GGA-PBEsol run on TcRh3 in P63/mmc finished: phonon-limited resistivity at 300 K along the best direction = 8.34 μΩ cm, ratio of the highest to the lowest resistivity by direction = 1.94, phonon-limited resistivity at 77 K by Ziman's formula = 1.16 μΩ cm, rise of the phonon-limited resistivity with temperature at 300 K = 0.376 % per K, Drude lifetime of the electrons at 300 K = 10.2 fs, plasma energy in PBEsol = 6.95 eV
PBEsol, Reuss's bound at 300 K run on orthorhombic AgZnAl in Ama2 finished: Reuss bulk modulus at 300 K by PBEsol = 89 GPa
r²SCAN run on tetragonal BaSmFe2O5 in P4/mmm finished: volume = 13.0 Å³ per atom
r2SCAN+rVV10 run on monoclinic ScSnCl4F in C2 finished: density = 3.24 g/cm³, energy above competing phases = 32 meV/atom, cohesive energy = 4.24 eV/atom
r²SCAN run on monoclinic Rb2CaSnO4 in P2/m finished: net moment = 0.00 μB per atom
r2SCAN, of the electrons alone, at long wavelengths run on orthorhombic Rb7NbAs4 in Pmn2_1 finished: birefringence = 0.031, refractive index = 2.327
GGA-PBEsol run on monoclinic Sb2SeS2 in P2_1/m finished: calculated least direct gap = 0.61 eV [experiment: Sb2SeS2 (alloy, Pnma): band gap = 1.42 eV (film, optical transmission)]
r2SCAN+rVV10 run on SrIBr in Pbcm finished: volume = 35.6 Å³ per atom
HSE run on β-hafnium oxide phosphate finished: volume = 13.1 Å³ per atom
r²SCAN run on hexagonal ScNiAsH in P-6m2 finished: volume = 12.2 Å³ per atom
r²SCAN run on BaIn2W2O8 in R-3m finished: density = 5.44 g/cm³, energy above competing phases = 80 meV/atom, cohesive energy = 5.71 eV/atom
GGA-PBEsol run on NaPtSb in F-43m finished: energy of formation = -0.28 eV per atom